| Formula | Space group | Theory | Average volume per atom [Å^3/atom] | measured |
|---|---|---|---|---|
| WSb2O6 | Pc, #7 | r2SCAN meta-GGA | 14.3 | WSb2O6 (P-1): volume 14.04 Å³/atom (295 K, diffraction) |
| Y2C electride | R-3m, #166 | r²SCAN+rVV10 | 22.9 | volume 22.71 Å³/atom (diffraction) |
| BaTi2O5 | Cmm2, #35 | r2SCAN meta-GGA | 12.4 | BaTi2O5 (C2): volume 12.70 Å³/atom (293 K, diffraction) |
| ordered LiSb0.5As0.5 | P2_12_12_1, #19 | r2SCAN meta-GGA | 21.2 | - |
| Zn3In2S6 | P2/m, #10 | r2SCAN meta-GGA | 22.1 | Zn3In2S6 (P3m1): volume 22.29 Å³/atom (diffraction) |
| LiMgSBr | P4/nmm, #129 | r2SCAN meta-GGA | 19.0 | - |
| KOsInH6 | F-43m, #216 | r2SCAN meta-GGA | 10.2 | - |
| Zr6OsPb2 | Cmcm | r2SCAN meta-GGA | 22.6 | - |
| ordered ZnI1.5Cl0.5 | P222_1, #17 | r²SCAN+rVV10 | 33.5 | - |
| CsY(TeO3)2 | P-3 | r²SCAN+rVV10 | 24.1 | - |
| Al2PBr3 | P2_1/m, #11 | r²SCAN+rVV10 | 29.4 | - |
| MgCu2-type CeOs2 | - | r2SCAN meta-GGA | 18.2 | - |
| CsTaI6 | R-3, #148 | r2SCAN meta-GGA | 43.9 | - |
| PtAu | P4/nmm | r2SCAN meta-GGA | 16.4 | - |
| LiPd2Ga2 | P-3m1, #164 | DFT (PBE) | 16.3 | - |
| Te2Cl | Cmcm, #63 | r²SCAN+D4 | 31.8 | - |
| GaSn7 | P-43m, #215 | r2SCAN meta-GGA | 33.6 | - |
| LiCuO | P6_3/mmc, #194 | r2SCAN meta-GGA | 11.5 | LiCuO (I4/mmm): volume 11.50 Å³/atom (diffraction) |
| TlPd2S3 | R-3m, #166 | r²SCAN+rVV10 | 21.3 | - |
| Cs3GeI3Br2 | Amm2, #38 | r2SCAN meta-GGA | 47.9 | - |
| PbLa2S4 | P-4, #81 | r²SCAN+rVV10 | 24.1 | - |
| LuHgSI | Pmmn | r²SCAN+D4 | 33.9 | - |
| NaZn4SbTe3 | P6_3mc, #186 | r2SCAN meta-GGA | 27.2 | - |
| NaLi4Sb4 | Immm, #71 | r²SCAN+rVV10 | 21.5 | - |